orthorhombic intermetallic HoFe5Al7 (Imm2) | PBE | energy of formation: -0.40 eV/atom
trigonal intermetallic RuNiBi2 (P-3m1), (0001)-plane biaxial strain: +1.6% | vdW-DF2 | density of states within about 0.2 eV of the Fermi level: 0.977 states/eV per atom | energy relative to the unstrained cell: 3.878 meV/atom | mean in-plane stress, positive in tension: 1.530 GPa
rhombohedral aluminum gallium phosphide (AlGa3P4) (R3m) | LAK | mean electron mass: 0.35 m_e
monoclinic Cd6S2SeTe3 (Cm), (001)-plane biaxial strain: +1% | LDA | mean electron mass: 0.06 m_e
orthorhombic SbB3N4 (Imm2) | SevenNet-l3i5 (machine-learned potential) (remark: doubtful: it includes the strain energy of another functional's geometry) | energy of formation: -0.09 eV/atom
chalcopyrite magnesium silicon diphosphide (I-42d) | HSE06@PBE | computed band gap: 1.93 eV; vs observed: band gap = 2.34 eV (chalcopyrite, UV-vis-NIR transmittance)
trigonal scandium copper gallium oxide (ScCu2GaO4) (P-3m1) | PBE | bulk modulus: 138 GPa
LiMn2F6 (P321) | r2SCAN | net moment: 1.00 μB/atom